Simulation summary

When MgCaO2 in #166 is calculated with rigid-ion Morse (force field), the cell volume per atom is 11.5 A^3/atom.

When CaCd2GeSi in #107 (on the lattice of CaAg2GeSi) is calculated with DFT-r2SCAN, the avg. NN distance rNN is 2.603 Å and the average Cd-site bond length (4 nearest neighbors) is 2.636 Å.

When PdNiAs in #189 is calculated with DFT-r2SCAN, the D(E) averaged from about 0.4 eV below to about 0.4 eV above EF is 0.538 states/eV per atom and the highest Gamma-point phonon wavenumber of the calculated cell is 242.2 cm^-1.

We ran SevenNet-0 (machine-learned potential) on Zn5MgS6 in #12 (remark: without LO-TO splitting) and found that its top zone-centre optical mode is 279 cm^-1.

When HfWCu in #129 is calculated with DFT-r2SCAN (remark: without LO-TO splitting), the top zone-centre optical mode is 216 cm^-1.

We ran DFT-HSE06 on Mg3Al in Pm-3m and found that its heat of formation is 0.02 eV atom⁻¹.

When B35 iron germanide is calculated with DFT-HSE06 (remark: without LO-TO splitting), the top zone-centre optical mode is 305 cm^-1. When FeGe (cubic B20, P213) is measured, the highest zone-centre phonon is 290 cm⁻¹ (single crystal, far-infrared reflectivity).

When CsCaN3O6 in #146 is calculated with MACE-MPA-0 (machine-learned potential), the cell volume per atom is 16.6 A^3/atom.

We ran optB88-vdW on HfZrRe4 in #216 and found that its cell volume per atom is 17.5 A^3/atom.

We ran MACE-MPA-0 (machine-learned potential) on La6Al2O in #225 (-0.75% uniaxial strain along [110]) (remark: without LO-TO splitting) and found that its top zone-centre optical mode is 242 cm^-1.

We ran DFT-HSE06 on Cd2HgSTe2 in #44 and found that its calculated minimum vertical band gap is 0.886 eV.

When rhombohedral antimony is calculated with optB88-vdW, the cell volume per atom is 32.1 A^3/atom. In experiments on it, the volume is 30.14 Å³/atom (diffraction).